Ac2O3 in #164 (-2% isotropic strain within the (0001) plane) was studied in DFT-PBEsol, where its mean atomic volume equals 17.5 Å³/atom. In the lab, unstrained Ac2O3 (P-3m1) shows a volume of 18.16 Å³/atom (diffraction).
Mg2GeSiN4 in #121 was studied in DFT (LDA), where its orientationally averaged effective hole mass (harmonic average) equals 1.354 m_0.
Within PET-OMAD-S (machine-learned potential), Ta4V3W in #123 is found to have an incompressibility of 182 GPa.
sigma-Ta2Al (+1.2% isotropic strain within the (001) plane) was studied in SevenNet-0 (machine-learned potential), where its energy relative to the unstrained structure equals 3.716 meV atom⁻¹ and its average in-plane normal stress (+ tensile, − compressive) equals 2.859 GPa.
MgRh4Al3 in #141 was studied in DFT-PBEsol, where its mean atomic volume equals 13.4 Å³/atom.
Ag2MnGaSe4 in #40 was studied in DFT-PBEsol, where its density equals 5.630 g/cm^3, its mean nearest-neighbour (NN) spacing equals 2.451 Å, its lattice parameter a equals 8.238 Å, its cell parameter along the b axis equals 8.207 Å and its lattice parameter c equals 11.45 Å.
Within DFT-PBEsol, AlB5N6 in #156 (under 9 GPa pressure) is found to have a lattice parameter a of 2.615 Å, a lattice parameter c of 13.05 Å, a density of 3.546 g/cm^3, a mean nearest-neighbour (NN) spacing of 1.564 Å, a shortest B nearest-neighbour distance of 1.515 Å and a distance from boron to the furthest atom in its first coordination sphere of 1.599 Å.
Pd2Sn in Cmc21 was studied in DFT-r2SCAN, where its mean atomic volume equals 17.2 Å³/atom.